CdSnGeZnO$_{4}$ (Pm) was studied in optB86b-vdW, where its volume equals 14.6 Å³ per atom.
Ir$_{3}$Ga (Cmmm) was studied in rVV10, where its volume equals 15.0 Å³ per atom.
La$_{2}$GaTe (Cmcm) was studied in HSE06, where its volume equals 31.3 Å³ per atom.
Within GAM, Al5N2As3 (R3m) is found to have a volume of 18.1 Å³ per atom.
InGa$_{5}$Sb$_{4}$As$_{2}$ (P1) was studied in r2SCAN, where its volume equals 27.7 Å³ per atom.
CaMg2Te3 (P-3m1) was studied in PBEsol, where its volume equals 27.5 Å³ per atom.
ZnRb2GeS4 (#121) was studied in TM, where its volume equals 24.3 Å³ per atom.
chalcopyrite BeGeAs$_{2}$ was studied in LDA, where its volume equals 19.2 Å³ per atom.
TiVInC (P$\bar{6}$m2) was studied in LDA, where its volume equals 13.5 Å³ per atom.
Within HISS, ZrNbVN$_{3}$ (P6$_{3}$22) is found to have a volume of 10.9 Å³ per atom.
Within rev-vdW-DF2, SiP (P$\bar{3}$m1) is found to have a volume of 20.5 Å³ per atom. In the lab, SiP (Cmc21) shows a volume of 20.64 Å³/atom (293 K, diffraction).
Within PBEsol, Lu2PdAg (P4/mmm) (+0.5% uniaxial strain along [110]) is found to have a volume of 20.5 Å³ per atom.
Within LAK, Hg$_{4}$SeSPo$_{2}$ (I$\bar{4}$) is found to have a volume of 35.4 Å³ per atom.
Fe$_{3}$InSn$_{2}$ (P6/mmm) was studied in optPBE-vdW (remark: not the ground state), where its volume equals 18.3 Å³ per atom.
Na$_{4}$InI$_{5}$ (Immm) was studied in vdW-DF3-opt1, where its volume equals 34.4 Å³ per atom.
Within SevenNet-l3i5 (machine-learned potential), YLuV2Se8 (I-4) is found to have a volume of 24.2 Å³ per atom.
NaCl-type TlI was studied in SOGGA, where its volume equals 40.1 Å³ per atom. In the lab, TlI (Pm-3m) shows a volume of 36.99 Å³/atom (diffraction).
Pd (Fm-3m) (-0.75% biaxial strain in the (111) plane) was studied in TPSS, where its volume equals 14.8 Å³ per atom. In the lab, unstrained Pd (Fm-3m) shows a volume of 14.75 Å³/atom (diffraction).
SrCr$_{2}$C$_{2}$ (I4/mmm) (biaxially strained by +1% in the (001) plane) was studied in vdW-DF-cx, where its volume equals 13.9 Å³ per atom.
Zn$_{8}$SeTe$_{7}$ (P3m1) was studied in r2SCAN, where its volume equals 27.8 Å³ per atom.
Within r2SCAN, Mg$_{2}$HgZn$_{2}$Se$_{5}$ (R3m) (+3% uniaxial strain parallel to [11$\bar{2}$0]) is found to have a volume of 25.7 Å³ per atom.
Within r2SCAN+D3(BJ), A15 V$_{3}$Ir is found to have a volume of 13.2 Å³ per atom. Experimentally, V3Ir (Pm-3n) has a volume of 13.70 Å³/atom (diffraction).
Within PET-OMAD-S (machine-learned potential), K2LiScI2Br4 (I4/m) (+1.5% biaxial strain in the (110) plane) is found to have a volume of 31.4 Å³ per atom.
Within N12, CuNiO$_{2}$ (C2/m) (biaxially strained by -1% in the (001) plane) is found to have a volume of 9.1 Å³ per atom.